First-principles data

At the PBE level, ordered Ta₀.₅Nb₀.₅Co₂ (space group P3̄m1) shows a formation energy of -0.19 eV/atom.

At the PBE level, BiTl (space group F4̄3m) shows a formation energy of 0.19 eV/atom.

According to rev-vdW-DF2, Si₃H (space group P3̄m1) has a formation energy of 0.04 eV/atom.

At the PBEsol level, InAlO₃ (space group R3c) shows a formation energy of -2.36 eV/atom.

At the rev-vdW-DF2 level, BiSnSbSe₄ (space group R3m) shows a formation energy of -0.37 eV/atom.

According to PBE+D3(BJ), BiSb₃I₁₂ (space group R3) has a formation energy of -0.71 eV/atom.

According to PBE, InAlGaH₉ (space group P3m1) has a formation energy of 0.23 eV/atom.

According to PBEsol, MnSO₄ (space group Cmcm) (remark: doubtful: it includes the strain energy of another functional's geometry) has a formation energy of -1.44 eV/atom. Measurements on MnSO4 (Cmcm) find a formation enthalpy of -1064 kJ/mol (298 K).

According to revPBE+D3, an atomically thin sheet of ordered Bi₂Se₀.₅S₂.₅ (space group Pm) (layer number N = 1) (remark: doubtful: it includes the strain energy of another functional's geometry) has a formation energy of -0.37 eV/atom.

According to PBE, rock-salt ScSb has a formation energy of -0.95 eV/atom. Experiment gives it a formation enthalpy of -224 kJ/mol (298 K, direct synthesis calorimetry).

At the PBEsol level, metacinnabar (HgS) (remark: doubtful) shows a formation energy of -0.18 eV/atom. When it is measured, the formation enthalpy is -53.6 kJ/mol (metacinnabar, 298 K).

According to PBEsol, ordered PtGe₀.₅Si₀.₅ (space group Pmc2₁) (remark: doubtful: it includes the strain energy of another functional's geometry) has a formation energy of -0.54 eV/atom.

According to PBE, ordered Sr₀.₇₅Ca₀.₂₅ (space group Pm3̄m) has a formation energy of 0.01 eV/atom.

At the rSCAN level, ScY₃B₈ (space group P6/mmm) (remark: doubtful: it includes the strain energy of another functional's geometry) shows a formation energy of -0.70 eV/atom.

According to optB88-vdW, Hf₃CN₂ (space group P2/m) (remark: doubtful: it includes the strain energy of another functional's geometry) has a formation energy of -1.86 eV/atom.

At the LDA level, ordered Cd₀.₇₅Zn₀.₂₅Se₀.₂₅S₀.₇₅ (space group Pmm2) shows a formation energy of -0.68 eV/atom.

At the PBE level, rutile-type SiO₂ (remark: doubtful: it includes the strain energy of another functional's geometry) shows a formation energy of -2.57 eV/atom. Experiment gives it a formation enthalpy of -874.4 kJ/mol (stishovite, 298 K).

According to PBEsol, Co₂SbAsS₂ (space group P2₁) has a formation energy of -0.49 eV/atom.

According to PET-MAD-S 1.6 (machine-learned potential), Mg₃Au (space group P6₃/mmc) has a formation energy of -0.37 eV/atom.

At the PBEsol level, ordered K₀.₅Na₀.₅MnFeAs₂ (space group Cmm2) shows a formation energy of -0.26 eV/atom.

At the PBE level, TiTaW2 (space group Cmm2) (remark: doubtful: it includes the strain energy of another functional's geometry) shows a formation energy of 0.04 eV/atom.

At the SevenNet-l3i5 (machine-learned potential) level, TiNbSr₂O₆ (space group P4/mmm) shows a formation energy of -2.95 eV/atom.

At the rev-vdW-DF2 level, an atomically thin sheet of ordered In₀.₅Ga₀.₅S₀.₅Se₀.₅ (space group R3m) (layer number N = 1) shows a formation energy of -0.52 eV/atom.

According to TPSS, thortveitite-type In₂Si₂O₇ (remark: doubtful: it includes the strain energy of another functional's geometry) has a formation energy of -2.31 eV/atom.

According to PBE+D3(BJ), BiSbSeTe₂ (space group C2/m) has a formation energy of -0.24 eV/atom.

According to LDA, ordered Ge₀.₅Si₀.₅C (space group R3m) (remark: doubtful: it includes the strain energy of another functional's geometry) has a formation energy of 0.30 eV/atom.

According to LDA, ferroelectric TaLiO₃ (space group R3c) (remark: doubtful: it includes the strain energy of another functional's geometry) has a formation energy of -3.04 eV/atom. In experiments on TaLiO3 (R3c), the formation enthalpy is -1419.2 kJ/mol (hexagonal, 298 K).

According to PBE, NbTiZrN₃ (space group Imm2) (remark: doubtful: it includes the strain energy of another functional's geometry) has a formation energy of -1.43 eV/atom.

According to MACE-MPA-0+D3(BJ) (machine-learned potential), Zr₅HfN₆O₃ (space group Cm) has a formation energy of -2.20 eV/atom.

At the LDA level, Sr2HfRuO6 (space group I4/m) (remark: doubtful: it includes the strain energy of another functional's geometry) shows a formation energy of -2.97 eV/atom.

According to PBEsol, an atomically thin sheet of Pt₂PbSnS₃Se₅ (remark: doubtful: it includes the strain energy of another functional's geometry) has a formation energy of -0.30 eV/atom.

According to PBE+D3(BJ), ordered Ga₀.₈Al₀.₂P₀.₈Sb₀.₂ (space group Cm) (remark: doubtful: it includes the strain energy of another functional's geometry) has a formation energy of -0.36 eV/atom.